First-principles data

| compound | space group | case | method | cell volume per atom [A^3/atom] | measured |
|---|---|---|---|---|---|
| B3 BeSe | - | - | SevenNet-0 (machine-learned potential) | 17.5 | - |
| Mo3Ta4 | P6/mmm, hexagonal | - | rVV10 | 18.0 | - |
| HfS3 | P21/m, monoclinic | - | PET-OMat-S+D3(BJ) (machine-learned potential) | 19.8 | - |
| RbNa2H3 | Immm | - | rSCAN | 18.2 | - |
| ZnO | - | biaxially strained by +1.6% in the (11-20) plane | r2SCAN | 12.1 | unstrained ZnO (P63mc): volume 11.90 Å³/atom (293 K, diffraction) |
| AuZnSr4 | P4/mmm, tetragonal | - | HSE06 | 40.4 | - |
| GaAlFe6Si4 | I4/mmm, tetragonal | +1.5% uniaxial strain parallel to [001] | r2SCAN | 10.7 | - |
| B3Al2As4Sb | R3m, rhombohedral | - | r²SCAN+SOC | 18.2 | - |